PBE run on tetragonal LaCrMnGe2 (P4_2/mmc) finished: site magnetic moment (max.) = 3.13 Bohr magnetons, μ_0M_s = 0.00 T, unsigned degree of spin polarisation at E_F = 0.0 %, min(E_non-FM) − E_FM = -169 meV per magnetic atom
r2SCAN linear response run on tetragonal Rb2NiPdF6 (P4/mmm), transition: Néel finished: linear-response Curie–Weiss temperature Θ_CW = -668 K, linear-response magnon bandwidth W = 266 meV, magnon velocity v_m calculated by the linear-response method = 75.3 km/s
r²SCAN run on orthorhombic Mg4FeH6 (Cmmm) finished: total magnetic moment per atom = 0.00 μ_B/atom
r2SCAN+D4 run on monoclinic SOCl2 (P2_1/c) finished: D_calc = 2.08 g/cm3, signed distance to the hull of all other phases (positive above) = -45 meV per atom
r2SCAN+U run on orthorhombic KY2FeO5 (Immm) finished: volume = 13.6 Å³ per atom
r2SCAN+rVV10 run on hexagonal SrAgBi (P6_3/mmc) finished: formation energy from the elements = -0.71 eV/atom
r2SCAN+rVV10 run on tetragonal KTlTe2 (I-4) finished: volume = 34.2 Å³ per atom
r²SCAN run on hexagonal TlLuF6 (P-6m2) finished: formation energy from the elements = -3.10 eV/atom
r2SCAN+D4 run on trigonal WO3 (P31c) finished: D_calc = 7.89 g/cm3, signed distance to the hull of all other phases (positive above) = 42 meV per atom; vs lab value: WO3 (P21/c): density = 7.16 g/cm³
r²SCAN run on orthorhombic Pt3Ga (Cmcm) finished: D_calc = 18.01 g/cm3, signed distance to the hull of all other phases (positive above) = 88 meV per atom, cohesive energy (E_coh) = 5.36 eV/atom, density of states at the Fermi level = 0.53 per eV per atom
HSE06 run on orthorhombic Sr2PdO3 (Immm) finished: volume = 15.0 Å³ per atom; vs lab value: volume = 15.10 Å³/atom (diffraction)
PBE run on ThCoAl (P-62m) finished: total magnetic moment per atom = 0.00 μ_B/atom